Computed values

titanium sesquioxide (space group Pbcn, No. 60), double counting: following, kelvin: 600
functional: r2SCAN+DMFT at 600 K
share of the density of states projected onto magnetic ions at the poorer gap edge in dynamical mean-field theory (0 if there is no gap or a wide band sets it): 0.00 %

AgAu₂NbTe₄ (space group P4̄2m, No. 111), temperature: 900, bands: hse06, carriers: electrons, doping: 19
functional: AMSET without the carriers' screening of phonons (r2SCAN's bands fitted to HSE06's, with spin-orbit coupling)
n-type carrier mobility at 900 K computed with AMSET: 5 cm²/(V s)
AMSET electron mobility along the second-best axis at 900 K: 4 cm²/(V s)
Fröhlich scattering fraction for electrons in the impurity-free crystal at 900 K: 78 %
intrinsic electron–polar-phonon scattering rate at 900 K: 101.0 per ps
μe (n = 10¹⁹ cm⁻³, 900 K, AMSET): 4 cm²/(V s)
electrical conductivity at an electron concentration of 10¹⁹ cm⁻³ and 900 K (AMSET): 6 S/cm

La₂BiV₃O₁₂ (space group P1̄, No. 2)
functional: r2SCAN meta-GGA
formation energy from the elements: -2.88 eV/atom

Rb₃As₉P₂ (space group Pbcn, No. 60)
functional: DD-r2SCANH with spin-orbit coupling
DD-r2SCANH minimum direct gap minus fundamental gap: 0.00 eV

Na₂Zn₉Al₈ (space group R3̄m, No. 166)
functional: r2SCAN meta-GGA
intermediate-to-maximum principal plasma frequency ratio: 1
solar-weighted absorptance of a planar surface: 21 %
luminous transmittance in daylight (10 nm film): 11 %
localized surface plasmon resonance quality factor −ε1/ε2 at 633 nm: 0.83
R(633 nm): 78 %
reflectance difference between polarizations at 633 nm: 6 points

Hf₃Ti₂SnB₈ (space group P6̄m2, No. 187)
functional: DFT (PBEsol)
phonon contribution to the resistivity at T = 300 K along the best-conducting axis, including spin-orbit effects: 8.73 uOhm cm
maximum-to-minimum directional resistivity ratio including the spin-orbit interaction: 2.13
Ziman resistivity ρe-ph at T = 77 K with spin-orbit coupling (SOC): 1.11 uOhm cm
temperature coefficient of resistivity (TCR) due to electron-phonon scattering at 300 K, including spin-orbit interaction: 0.446 % per K
electron transport lifetime τtr at 300 K (Drude model, SOC included): 34.8 fs
plasma frequency (PBEsol+SOC): 3.64 eV

BeCdSi₂P₄ (space group I4̄, No. 82)
functional: strained cells' levels (r2SCAN, without spin-orbit coupling)
electron deformation potential: 1.9 eV

Y₇Ac₈ScO₂₄ (space group P1̄, No. 2)
functional: r2SCAN meta-GGA
low-frequency dielectric constant: 32.5

thallium bismuth selenide (space group R3̄m, No. 166)
functional: HSE06 with spin-orbit coupling where it matters
me*: 0.14 mₑ

vanadium dioxyfluoride (space group Pmma, No. 51)
functional: r2SCAN+U
magnetic moment: 0.00 μB/atom

CaPb₅ (space group P3̄m1, No. 164)
functional: r2SCAN meta-GGA
magnetic moment: 0.00 μB/atom

Li2Pd3 (space group P63/mmc)
functional: r2SCAN meta-GGA
volume: 13.9 Å^3/atom

LaNiO₂(O₂) (space group P1̄, No. 2)
functional: r2SCAN+U
formation energy from the elements: -1.90 eV/atom

MgSn2F6 (space group Pmn21)
functional: rev-vdW-DF2
formation energy from the elements: -2.78 eV/atom

LiIr₂Al₄ (space group R3̄m, No. 166)
functional: r2SCAN meta-GGA
formation energy from the elements: -0.82 eV/atom

SrV₂O₄ (space group C222₁, No. 20)
functional: r2SCAN+U
incompressibility: 167 GPa

Ta₄N₅ (space group I4/m, No. 87)
functional: r2SCAN+rVV10
reflectance difference between polarizations at 633 nm: 15 points

Ta₃Ru₂ (space group R3̄m, No. 166)
functional: r2SCAN meta-GGA
energy relative to the most stable decomposition products: 39 meV per atom
DOS(EF): 0.71 per eV per atom

Cu₂Be₁₃Te₁₄ (space group R3m, No. 160), (112̄0) face
functional: r2SCAN+rVV10
surface energy: 0.55 J/m2

ScIr₃B (space group Pm3̄m, No. 221)
functional: r2SCAN meta-GGA
incompressibility: 257 GPa

LiCaN (space group P21/c), temperature: 300
functional: HSE06 hybrid DFT
lattice thermal conductivity along the most conductive direction at 300 K from the Boltzmann transport equation with HSE06: 2.74 W m-1 K-1
orientation-averaged phonon thermal conductivity at 300 K excluding phonon-isotope scattering (BTE with the HSE06 hybrid functional): 2.22 W m-1 K-1
4ph share of the total scattering rate of heat-carrying phonons at 300 K (HSE06 phonon BTE): 13.3 %
thermal-conductivity-weighted median phonon mean free path at 300 K from HSE06 BTE calculations: 12.7 nm
κ_lat (a axis, 300 K, HSE06 BTE): 1.80 W m-1 K-1
bb component of the lattice thermal conductivity tensor at 300 K (BTE with HSE06 force constants): 2.74 W m-1 K-1

RhPS (space group Pca2₁, No. 29), (010) face
functional: r2SCAN+rVV10
surface energy: 1.16 J/m2

magnesium dimolybdate (space group P2₁, No. 4), (001) face
functional: r2SCAN meta-GGA
ionization potential (IP): 8.76 eV

Mg₄Al₂Te₇ (space group Cc, No. 9)
functional: r2SCAN meta-GGA
ρ: 3.98 g/cm3
energy relative to the most stable decomposition products: 18 meV per atom
crystal binding energy relative to isolated atoms: 3.16 eV/atom

Fe₂Ni (space group Immm, No. 71)
functional: G₀W₀@PBEsol
PBEsol+G0W0 quasiparticle lifetime of electrons 2 eV above the Fermi level: 2.2 fs
PBEsol+G₀W₀ inelastic mean free path (IMFP) of 2 eV electrons: 0.9 nm
PBEsol+G₀W₀ inelastic mean free path (IMFP) of 5 eV electrons: 1.2 nm
τh at 2 eV (G₀W₀, PBEsol starting point): 2.9 fs
hole inelastic mean free path at 2 eV (G0W0 on top of PBEsol): 0.6 nm
ratio of majority-spin to minority-spin electron inelastic mean free paths at 2 eV (G0W0 on PBEsol): 27.0

ordered IrSb₂.₅As₀.₅ (space group C2/m, No. 12), (100) face
functional: r2SCAN meta-GGA
electron work function: 4.67 eV

LiCu2VSe4 (space group P-42m), temperature: 300
functional: Boltzmann equation in PET-MAD, on a structure that the potential relaxed and DFT didn't
average lattice thermal conductivity at 300 K from the Boltzmann transport equation with a machine-learned potential: 5.42 W m-1 K-1
κph at 300 K along the most thermally conductive direction, from the BTE using a machine learning potential (MLP): 7.02 W m-1 K-1
min. principal κL (300 K, BTE, MLIP): 2.22 W m-1 K-1
max-to-min anisotropy ratio of the phonon thermal conductivity at 300 K from BTE calculations with a machine-learned force field: 3.16
average lattice thermal conductivity without isotope scattering at 300 K from the Boltzmann transport equation with a machine-learned interatomic potential: 5.52 W m-1 K-1
MLIP-predicted mean relative line width of the phonon modes at 300 K from the Peierls-Boltzmann equation: 1.78 %

Lu3Ga5O12 (space group Ia-3d)
functional: HSE06 hybrid DFT
calculated direct band gap: 5.21 eV
measured: optical gap 5.53 eV (295 K, absorption onset)

HgGa₂Se₂ (space group P6₃/mmc, No. 194), (0001) face
functional: r2SCAN+rVV10
ionization potential (IP): 5.74 eV

rock-salt AgBr (space group Fm-3m)
functional: HSE06 hybrid DFT
calculated band gap: 2.04 eV
measured: band gap 2.5 eV (powder, UV-vis diffuse reflectance)

MgRuSe₄ (space group P2₁/c, No. 14)
functional: r2SCAN meta-GGA
incompressibility: 90 GPa

V₃Ru₅CuGe (space group R3̄m, No. 166)
functional: r2SCAN meta-GGA
shear modulus: 113 GPa
Young's modulus E: 296 GPa